Computed values

Task: estimate the PBEsol+D3(BJ) result for Na2La2SeS3 in Cm.
Answer: mean atomic volume 24 Å³/atom

Task: estimate the AM05 result for SrMgCd2Zn2 in P-3m1.
Answer: ΔEf -0.1 eV per atom

Q: What does r²SCAN+D3(BJ) give for Cs3Li2I5 in Imm2?
A: The computed bandgap energy is 4.4 eV.

Q: What does HSE06 give for FeAl intermetallic in Imma (under 6 GPa pressure) (remark: doubtful: the cells may differ in a second way, such as a distortion that only some of them made, so their differences needn't come from the stated change)?
A: The minimum optical phonon frequency ω_min at the Γ point (imaginary modes negative) is 129.3 1/cm.

Q: What does PET-MAD-S 1.6 (machine-learned potential) give for Cs4KF5 in I4?
A: The ΔEf is -2.9 eV per atom.

Q: What does PBEsol give for ZrMn2Co2Cu intermetallic in Imm2 (remark: not the ground state; doubtful: the run may have ended in a false, metastable or unconverged electronic or spin state)?
A: The ΔEf is -0.1 eV per atom.

Task: estimate the PBEsol result for Sc5Co4Cu in P4/mmm.
Answer: minimum optical phonon frequency ω_min at the Γ point (imaginary modes negative) 62.28 1/cm

Task: estimate the vdW-DF2 result for Lu2In2S (lutetium indium sulfide) in R-3m.
Answer: mean atomic volume 27 Å³/atom

Task: estimate the SevenNet-0 (machine-learned potential) result for ordered PbSe0.8Te0.2 in C2/m.
Answer: bulk modulus B 41 GPa

Q: What does HSE06 give for TaW5Nb2 in I4/mmm?
A: The computed bandgap energy is 0.0 eV.

Q: What does HSE06 give for KRbLaYTe3S in Pm?
A: The hole eff. mass (directional harmonic avg.) is 0.465 m₀, the shear modulus (VRH average) is 16.81 GPa, the Young's modulus E in the Hill approximation is 42.17 GPa, the maximum zone-centre vibrational frequency of the computational cell is 209.7 1/cm, the mixing enthalpy with respect to P2/m KRbLaYTe4 and P2/m KRbLaYS4 is 11.85 meV/atom and the Voigt-Reuss-Hill Poisson ratio ν_VRH is 0.254.

Q: What does r2SCAN give for CuCdInS3 (copper cadmium indium sulfide) in Cm?
A: The elastic Debye temperature θD is 257.1 K.

Task: estimate the MACE-MPA-0 (machine-learned potential) result for rhombohedral LaFeO3 in R-3c.
Answer: mean atomic volume 13 Å³/atom
As measured, LaFeO3 (Pnma) has a volume of 12.14 Å³/atom (275 K, diffraction).

Q: What does vdW-DF-cx give for ordered CaInI1.5Cl1.5 in Cm (remark: doubtful)?
A: The hole eff. mass (directional harmonic avg.) is 0.992 m₀.

Task: estimate the HSEsol result for La3AgN3 (lanthanum silver nitride) in P4/mmm.
Answer: density of electronic states g(E) within roughly 0.2 eV on either side of the Fermi level 0.272 states/eV per atom

Task: estimate the MS2 result for IrPdCuGa intermetallic in F-43m (under 5 GPa pressure).
Answer: density of electronic states g(E) within roughly 0.2 eV on either side of the Fermi level 0.349 states/eV per atom and mean Fermi velocity ⟨vF⟩ 5.674 10⁵ m/s

Q: What does PET-MAD-S 1.6 (machine-learned potential) give for LaLuIr4B4N2 in Cmmm?
A: The elastic Debye temperature θD is 385.2 K.

Q: What does HSE06 give for Sc4PN3 in Pm-3m?
A: The elastic Debye temperature θD is 790.5 K.

Q: What does r2SCAN give for Co2SnGe2 in P-3m1 (on the lattice of Co2GaGe2)?
A: The phonon-limited basal-plane resistivity at 300 K is 29.09 μΩ cm, the c-axis ρe-ph at 300 K is 36.99 μΩ cm, the λep is 0.281 and the electron mean free path λ (300 K) is 8.395 nm.

Q: What does mBEEF give for HfZrTi2Si4 in Pm?
A: The density of electronic states g(E) within roughly 0.2 eV on either side of the Fermi level is 0.253 states/eV per atom.

Q: What does PBEsol give for VMoSi in Ima2?
A: The electron-phonon resistivity at 300 K is 46 μΩ cm.

Task: estimate the HISS result for Ti3Au in I4/mmm (on the lattice of Ti3Cu).
Answer: density of electronic states g(E) within roughly 0.2 eV on either side of the Fermi level 0.821 states/eV per atom

Q: What does r²SCAN+SOC give for TaNbCo4Al6 in I4/mmm (+1% biaxial strain in the (100) plane)?
A: The density of electronic states g(E) within roughly 0.4 eV on either side of the Fermi level is 0.491 states/eV per atom, the strain energy is 2.514 meV/atom and the mean in-plane stress (negative in compression) is 3.088 GPa.

Q: What does mBEEF give for CsSiO6I in P312?
A: The mean atomic volume is 16 Å³/atom.

Task: estimate the HSE06 result for anti-Ruddlesden–Popper Ca4As2O in I4/mmm.
Answer: mean atomic volume 23 Å³/atom

Q: What does r2SCAN give for Mg2ZrS3O in Cm?
A: The ΔEf is -2.0 eV per atom.

Task: estimate the r²SCAN+rVV10 result for ZrCo5 intermetallic in F-43m.
Answer: computed bandgap energy 0.0 eV

Task: estimate the MACE-MPA-0+D3(BJ) (machine-learned potential) result for ordered La2Se1.5S1.5 in Pmc21.
Answer: polycrystalline shear wave velocity 2.351 km s⁻¹ and elastic Debye temperature θD 264.4 K

Q: What does PET-OMat-S+D3(BJ) (machine-learned potential) give for Zn6SeS5 in P-62m?
A: The mean atomic volume is 17 Å³/atom.

Q: What does HSE06 give for NiAlCu2 intermetallic in I-4m2?
A: The computed bandgap energy is 0.0 eV.

Task: estimate the PET-OMat-S (machine-learned potential) result for Nb3MoV8 in P-4m2.
Answer: mean atomic volume 15 Å³/atom

Task: estimate the DSH result for ZnGeN2 in R-3m (on the lattice of ZnSiN2).
Answer: computed smallest valence-to-conduction band gap at the same k-point 3.387 eV
Measurements on unstrained ZnGeN2 (Pna21) find a band gap of 3.3 eV (approximate value).